First-principles data

We ran HISS on Nb4S3Se5 (space group No. 156) (+1.2% uniaxial strain along [1-100]) and found that its calculated electronic band gap is 0.00 eV.
We ran hybrid DFT (HSE06) on MoSiGe (space group P3212) (-0.75% biaxial strain in the (0001) plane) and found that its calculated electronic band gap is 0.51 eV.
We ran HSE12s+SOC on TiAuIn2 (space group P4/mmm) (-1.2% uniaxial strain along [001]) and found that its lowest q = 0 optical phonon frequency ν_opt (minus sign if imaginary) is 57.17 cm⁻¹.
We ran PET-MAD-S 1.6 (machine-learned potential) on Cu2Ga2STe3 (space group C2) (+1% biaxial strain in the (001) plane) and found that its energy relative to the unstrained structure is 1.387 meV/atom and its average in-plane stress (tensile positive) is 0.885 GPa.
We ran hybrid DFT (HSE06) on Ga2Ti6O (space group No. 225) and found that its heat of formation is -0.92 eV atom⁻¹.
We ran hybrid DFT (HSE06) on Rh3Y2Ge (space group No. 166) and found that its average volume per atom is 17.5 Å³/atom.
When Al2Si2AsP (space group Cm) is calculated with r²SCAN+D3(BJ) (remark: doubtful), the effective mass of electrons is 0.34 m₀.
We ran hybrid DFT (HSE06) on Cu3Sc (space group No. 225) (on the lattice of ScZn3) and found that its calculated electronic band gap is 0.00 eV.
When germanium selenide (space group No. 2) is calculated with rVV10, the DOS within ~0.4 eV of EF is 0.147 states/eV per atom and the maximum phonon frequency at Γ (simulation cell) is 267.3 cm⁻¹.
We ran MS1 on CuMo2Ti (space group No. 216) and found that its calculated electronic band gap is 0.00 eV.
We ran PET-OMat-S+D3(BJ) (machine-learned potential) on Bi4Ga4CdTe (space group No. 160) (+3% biaxial strain in the (11-20) plane, other dimensions held) and found that its lowest q = 0 optical phonon frequency ν_opt (minus sign if imaginary) is 21.10 cm⁻¹.
When D0c AlPt3 is calculated with r²SCAN-L, the heat of formation is -0.67 eV atom⁻¹. Experimentally, AlPt3 (P4/mbm) has a formation enthalpy of -280 kJ/mol (quoted from the de Boer 1988 and Pretorius 1991 compilations).
When MoSnS4 (space group No. 8) (+3% biaxial strain in the (100) plane) is calculated with DFT-LDA, the calculated electronic band gap is 0.00 eV.
When TaSn2S3Te3 (space group No. 156) is calculated with optB88-vdW, the DOS within ~0.2 eV of EF is 0.617 states/eV per atom.
When Ge3Si6C (space group No. 8) (-1.5% uniaxial strain along [001]) is calculated with r²SCAN+rVV10, the energy relative to the unstrained structure is 2.797 meV/atom and the σ (uniaxial, tension positive) is -3.203 GPa.
When Cd2Cs2SPo2 (space group No. 12) is calculated with DFT (PBEsol), the heat of formation is -0.72 eV atom⁻¹.
When InTa3 (space group No. 123) is calculated with DFT (r2SCAN), the lattice parameter a is 3.435 angstrom, the lattice parameter c is 6.360 angstrom, the ρ_calc is 14.55 g/cm^3 and the avg. NN distance rNN is 2.871 angstrom.
When SnH4 (space group C2/c) (at 2 GPa) is calculated with r²SCAN+D3(BJ), the calculated smallest valence-to-conduction band gap at the same k-point is 4.968 eV.
When Sn3La2SiSb2 (space group No. 69) is calculated with PET-OMat-S (machine-learned potential), the bulk elastic modulus is 57 GPa.
When AlNi2Nb (space group No. 123) is calculated with r²SCAN+rVV10, the heat of formation is -0.44 eV atom⁻¹.
We ran DFT (r2SCAN) on PTeSe (space group C2/m) and found that its heat of formation is 0.11 eV atom⁻¹.
When InGa3Sb4Se4 (space group Cm) is calculated with r²SCAN+D3(BJ), the directional harmonic mean hole mass ⟨1/mh*⟩⁻¹ is 0.671 m₀, the maximum phonon frequency at Γ (simulation cell) is 258.6 cm⁻¹ and the excess enthalpy over a mechanical mixture of Pm InSbSe and Pm GaSbSe is 6.454 meV/atom.
We ran MACE-MPA-0 (machine-learned potential) on Ga2ZrMg (space group No. 123) and found that its elastic stiffness c44 is 63.14 GPa, its Voigt-Reuss-Hill Poisson ratio ν_VRH is 0.231, its aggregate compressional wave velocity VP is 5.259 km s⁻¹, its aggregate shear-wave velocity VS is 3.110 km s⁻¹ and its Debye temperature from elastic constants is 389.3 K.
When Ge7C9 (space group No. 156) is calculated with PET-OMat-S (machine-learned potential), the modulus of rigidity (Hill average) is 125.7 GPa, the Hill-averaged Young's modulus is 299.2 GPa, the elastic stiffness c11 is 358.0 GPa, the elastic stiffness c12 is 92.39 GPa, the elastic stiffness c13 is 27.65 GPa and the elastic stiffness c33 is 439.0 GPa.
When W3TiB4 (space group No. 25) is calculated with LAK (remark: doubtful: it includes the strain energy of another functional's geometry), the heat of formation is -0.54 eV atom⁻¹.
We ran PBEsol+DMFT on TaVCSe2 (space group No. 156) (+1.5% biaxial strain in the (11-20) plane) and found that its largest long-lived d-shell local moment in the paramagnetic state is 0.095 Bohr magnetons, its maximum short-time (τ = 0) d-shell moment is 1.789 Bohr magnetons and its mass enhancement factor is 1.129.
When Hg3ZnSeTe3 (space group No. 160) is calculated with Stillinger-Weber (force field), the average volume per atom is 30.8 Å³/atom.
We ran DFT (r2SCAN) on h-magnesium oxide (space group No. 194) (+0.75% biaxial strain in the (11-20) plane) and found that its lattice parameter a is 3.492 angstrom, its lattice parameter c is 4.206 angstrom, its ρ_calc is 3.038 g/cm^3, its avg. NN distance rNN is 2.008 angstrom, its distance from oxygen to the closest atom in its first coordination shell is 2.008 angstrom and its longest O–neighbour distance in the first coordination sphere is 2.103 angstrom. When unstrained MgO (periclase, Fm-3m) is measured, the density is 3.58 g/cm³ (298 K).
We ran PET-MAD-S 1.6 (machine-learned potential) on Mo3W2Ta (space group No. 123) and found that its modulus of rigidity (Hill average) is 99.32 GPa, its Hill-averaged Young's modulus is 256.8 GPa, its elastic stiffness c11 is 352.5 GPa, its elastic stiffness c12 is 133.3 GPa, its elastic stiffness c13 is 136.4 GPa and its elastic stiffness c33 is 341.2 GPa.
We ran DFT (PBEsol) on GaNiCaSr (space group No. 160) and found that its bulk elastic modulus is 27 GPa.
When AlGa3PSb3 (space group No. 8) is calculated with DFT (r2SCAN), the lowest q = 0 optical phonon frequency ν_opt (minus sign if imaginary) is 52.27 cm⁻¹.
When Al8Ta3Y (space group No. 160) (on the lattice of YZr3Al8) is calculated with DFT-LDA, the calculated electronic band gap is 0.00 eV.